DFT results

| formula | symmetry | case | functional | remark | result | measured |
|---|---|---|---|---|---|---|
| monoclinic W2MoS6 | No. 8 | 2D sheet, 1-layer | DFT-LDA | - | valence band maximum below the vacuum level 6.04 eV | - |
| monoclinic ordered PbS0.8Se0.2(100) | No. 12 | 18.5-Å-thick slab | HSE06@PBE | - | electron affinity 3.77 eV | - |
| orthorhombic In2PBr | No. 31 | 2D sheet, 2L | PBE+rVV10L | doubtful: the k-points may have missed a band edge, or a crossing of bands | valence band maximum below the vacuum level 5.66 eV | - |
| tetragonal copper indium telluride | No. 115 | 2D sheet, 1-layer | r2SCAN+D3(BJ) | - | electron affinity 3.66 eV | - |
| rhombohedral AgCuBr2 | No. 160 | - | GGA-PBE | - | Θ_D (elastic) 130.9 K | - |
| Ba3SrSi4N8 | Cm | - | PET-MAD-S 1.6 (machine-learned potential) | - | polycrystalline shear wave velocity 2.612 km s⁻¹; Θ_D (elastic) 355.1 K | - |
| trigonal Cd3Hg2ZnTe6 | No. 156 | - | HSE06+D3(BJ) | - | theoretical largest energy gap near the Fermi level 0.792 eV; theoretical occupied-unoccupied gap 0.792 eV | - |
| orthorhombic copper diselenide(010) | - | 12.2-Å-thick slab | PET-OMat-S (machine-learned potential) | - | E_surf 0.12 J m-2 | - |
| W3Se5S | - | sheet | GGA-PBEsol | doubtful | electron affinity 3.45 eV | - |
| cinnabar-type mercury telluride(10-10) | - | 5.5-Å-thick slab | HSE06@PBE | - | theoretical smallest direct gap 1.042 eV | bulk HgTe (F-43m): band gap 0 eV (a semimetal, at an unstated temperature) |
| wurtzite gallium antimonide(11-20) | No. 186 | 10.8-Å-thick slab | r2SCAN+D4 | - | valence band maximum below the vacuum level 4.90 eV | GaSb (F-43m): ionisation energy 4.8 eV (photoemission threshold) |
| europium monoxide | - | thin film exposing the (110) face, thickness ≈ 9 Å | GGA-PBEsol | doubtful | electronic DOS in a window of about ±0.2 eV centered on the Fermi energy 0.851 states/eV per atom; spin polarisation near the Fermi level 92.54 % | - |
| w-indium nitride(10-10) | - | 15.5-Å-thick slab | HSE | - | electron affinity 4.95 eV | InN (P63mc): electron affinity 5.8 eV (approximate) |
| trigonal ordered In0.75Ga0.25Se | No. 156 | neutral Se-site vacancy (V_{Se}) (site 3 of 4), 32-atom cell, μ_i = μ_i(pure element) | SevenNet-l3i5 (machine-learned potential) | doubtful: it includes the strain energy of another functional's geometry | ΔE_f 1.72 eV | - |
| trigonal kalsilite (KAlSiO4) | - | Si-site Ge (Ge_{Si}), 1 of 6 replaced | r²SCAN | - | substitutional energy 3.97 eV | - |
| orthorhombic Zr3NbTi4Si8 | No. 25 | - | GGA-PBE | - | formation energy -0.49 eV atom⁻¹ | - |
| RbCl | Pm-3m | (110) surface, 11.0 Å film | PBEsol+D3 | - | electron affinity 0.41 eV | RbCl (Fm-3m): electron affinity 0.5 eV (film, photoelectric yield with synchrotron radiation) |
| tetragonal zirconium germanate(100) | No. 119 | 7.7-Å-thick slab | HSE06@PBE | - | theoretical electronic band gap 4.34 eV | - |
| CdZnS2 | P3m1 | - | HSE06@PBE | - | theoretical smallest direct gap 2.267 eV | - |
| cubic Li2PtSb(110) | No. 216 | 4.5-Å-thick slab | GGA-PBE | - | electronic DOS in a window of about ±0.2 eV centered on the Fermi energy 0.414 states/eV per atom | - |
| rhombohedral Ga2NAs | No. 160 | - | revPBE+D3(BJ) | - | electronic DOS in a window of about ±0.2 eV centered on the Fermi energy 0.132 states/eV per atom | - |
| 2H-WSSe | - | 2D sheet, 2L | vdW-DF-cx | doubtful | electron affinity 3.45 eV | - |
| Ga5As3Sb2 | Cm | - | r²SCAN | - | unit-cell edge length a 13.71 Å; lattice parameter b 4.144 Å; c-axis lattice parameter 10.15 Å | - |
| rock-salt zirconium carbide | No. 225 | Zr-site Y (Y_{Zr}), 1 of 16 replaced | DFT-LDA | - | electronic DOS in a window of about ±0.4 eV centered on the Fermi energy 0.167 states/eV per atom | - |
| orthorhombic FeCoNi(010) | No. 44 | 3.5-Å-thick slab | PET-OMat-S (machine-learned potential) | - | E_surf 2.49 J m-2 | - |
| rhombohedral ordered Mg0.6Zn0.4O | No. 166 | O-site P (P_{O}) (next to 3 Mg and 3 Zn), 1 of 20 replaced | GGA-PBEsol | doubtful | net spin magnetic moment per cell 0.342 μ_B; largest atomic spin magnetic moment 0.083 μ_B | - |
| rhombohedral Si2CGe | No. 160 | - | vdW-DF-cx | - | electronic DOS in a window of about ±0.2 eV centered on the Fermi energy 0.239 states/eV per atom; mean magnitude of the group velocity on the Fermi surface 8.233 10⁵ m/s | - |
| orthorhombic Ni2CuAg3 | No. 38 | - | EAM (force field) | - | volume 14.7 A^3/atom | - |
| Ga6TeS2Se3 | - | 2D sheet | GGA-PBE | doubtful | valence band maximum below the vacuum level 5.78 eV | - |
| trigonal Al3As2Sb(11-20) | No. 156 | 10.3-Å-thick slab | GGA-PBE | - | theoretical smallest direct gap 0.786 eV | - |
| VW2Si6 | Immm | (001) surface, 14.3 Å film | r²SCAN | - | electronic DOS in a window of about ±0.2 eV centered on the Fermi energy 0.448 states/eV per atom | - |
| cubic europium(II) fluoride(111) | No. 225 | 13.3-Å-thick slab | GGA-PBEsol | - | E_surf 0.36 J m-2 | - |